Computed values

With DFT-LDA, we obtain for the (001) surface of β-FeB [Pnma] (7.9 Å film) a density of states N(E) averaged over approximately E$_F$ ± 0.2 eV of 0.762 states/eV per atom, a spin polarization near the Fermi level of -51.91 % and a maximum spin magnetic moment on a single atom of 1.703 μB. With HSE06 hybrid DFT, we obtain for orthorhombic TiGeO$_4$(010) [Cmmm, No. 65] (16.3 Å film) a calculated lowest direct bandgap of 2.627 eV. With PBE+D3(BJ), we obtain for a Cl-for-Se substitution ($\mathrm{Cl_{Se}}$) (site 1 of 2) in trigonal Al$_4$TeSe$_2$S [P3m1, No. 156] (1 in 8) a unit-cell parameter a of 3.764 Å, a lattice constant c of 16.32 Å, an average distance from the dopant site to its 3 nearest neighbors of 2.621 Å and a change in cell volume per atom of -0.236 %. Calculations on a sheet of In2TeSe [P63mc] (1 layer) with DFT-LDA (remark: doubtful) yield an ionization potential of 5.56 eV. Calculations on Bi2Sb2S3Te3 [C2/m] with PBE+D3(BJ) yield a formation energy per atom of -0.26 eV per atom. Calculations on SnO2 [P3121] with DFT (PBE) yield a K$_0$ of 16 GPa. Experiment gives SnO2 (rutile, P42/mnm) a bulk modulus of 212.31 GPa (298 K, adiabatic, Hill average from single-crystal constants, ultrasonic pulse). With PET-MAD-S 1.6 (machine-learned potential), we obtain for tetragonal SnPb$_4$Se$_5$(100) [I4/mmm, No. 139] (6.6 Å film) a γ$_{surf}$ of 0.56 J m-2. Calculations on Er substituting for Hf in TiHfO4 [F-43m] (1 in 4) with r2SCANh (remark: doubtful) yield a calculated largest energy gap near the Fermi level of 5.156 eV. Experiment gives TiHfO4 (orthorhombic, Pbcn) an optical gap of 3.42 eV (film, as deposited, indirect allowed transition, XPS Hf:Ti 0.48:0.52, optical absorption). Calculations on cubic sodium auride (NaAu) [Pm$\bar{3}$m, No. 221] with SCAN yield a calculated band gap of 0.00 eV. Calculations on Al substituting for Sn (4-fold site) in Sn2Si3C2Ge3 [Cm] (1 in 6) with DFT (PBEsol) yield a unit-cell parameter a of 6.372 Å, a cell length b of 3.679 Å, a lattice constant c of 15.90 Å, a mean nearest-neighbor distance d$_{NN}$ of the dopant site of 1.959 Å and a change in cell volume per atom of -2.416 %. With DFT (PBE), we obtain for a (0001) slab of hexagonal indium (In) [P6$_3$/mmc, No. 194] (13.8 Å film) a γ$_{surf}$ of 0.35 J m-2. As measured, In (I4/mmm) has a mean surface energy of 0.63 J/m² (generally measured just below the melting point). Calculations on tetragonal Sn$_2$WHfSi$_4$O$_{16}$ [P$\bar{4}$m2, No. 115] with PET-MAD-S 1.6 (machine-learned potential) yield a G$_{Hill}$ of 107.0 GPa, a Young's modulus E in the Hill approximation of 275.3 GPa, a Γ-point frequency of the computational cell's topmost phonon branch of 1043 1/cm and an energy of mixing ΔE$_{mix}$ (reference states: HfSnSi$_2$O$_8$ and WSnSi$_2$O$_8$, both in space group I$\bar{4}$m2) of -1.891 meV atom⁻¹. Calculations on Ga6P3SbAs2 [Pm] with r2SCAN meta-GGA yield an average volume per atom of 22.4 A^3/atom. With GLLB-SC, we obtain for sphalerite zinc telluride(110) (10.9 Å film) a calculated band gap of 2.61 eV. As measured, bulk ZnTe (F-43m) has a band gap of 2.39 eV (2 K). Calculations on triclinic Pd$_5$PtGeSi$_2$ [P1, No. 1] with r2SCAN meta-GGA yield a unit-cell parameter a of 3.555 Å, a cell length b of 6.507 Å and a lattice constant c of 6.518 Å. With r2SCAN+D3(BJ), we obtain for a Pb-for-In substitution ($\mathrm{Pb_{In}}$) in hexagonal GaInSe$_2$ [P$\bar{6}$m2, No. 187] (12.5% Pb) (remark: doubtful: the moment doesn't fit the electron count, so bands are partly filled on this k-mesh) a net magnetic moment of the simulation cell (spin only) of 0.556 μB and a maximum spin magnetic moment on a single atom of 0.102 μB. With DFT (PBEsol), we obtain for a neutral As interstitial in CuPt-ordered In2PAs [R3m] (28-atom cell) a largest displacement of a host atom of 1.060 Å. Calculations on zinc-blende AlP [F-43m] with PBE+D3 yield an average volume per atom of 20.6 A^3/atom. Calculations on neutral antisite Sc on the Pt sublattice ($\mathrm{Sc_{Pt}}$) in cubic Pt$_4$ScCa [F$\bar{4}$3m, No. 216] (24-atom cell, from the pure elements) with DFT (PBE) (remark: doubtful: it includes the strain energy of another functional's geometry) yield a formation energy E$_f$ of -0.16 eV. With PET-OMat-S (machine-learned potential), we obtain for orthorhombic AlGa$_2$As$_3$ [Imm2, No. 44] a formation energy per atom of -0.38 eV per atom. With PBE+D4, we obtain for Ga4AlAs5 [I-4] a CBM effective mass of 0.04 m_e. Calculations on hcp iridium with DFT (PBEsol) (remark: doubtful) yield an average v$_F$ of 5.381 10⁵ m/s. With PW91, we obtain for a Ga-for-Si substitution ($\mathrm{Ga_{Si}}$) in CsCl-type ruthenium monosilicide [Pm$\bar{3}$m, No. 221] (1 in 16) a density of states N(E) averaged over approximately E$_F$ ± 0.4 eV of 0.153 states/eV per atom. Calculations on trigonal MoIn$_2$O$_6$ [P$\bar{3}$1m, No. 162] with DFT (PBE) yield a calculated largest energy gap near the Fermi level of 1.954 eV and a calculated E$_{LUMO}$ − E$_{HOMO}$ of 1.954 eV.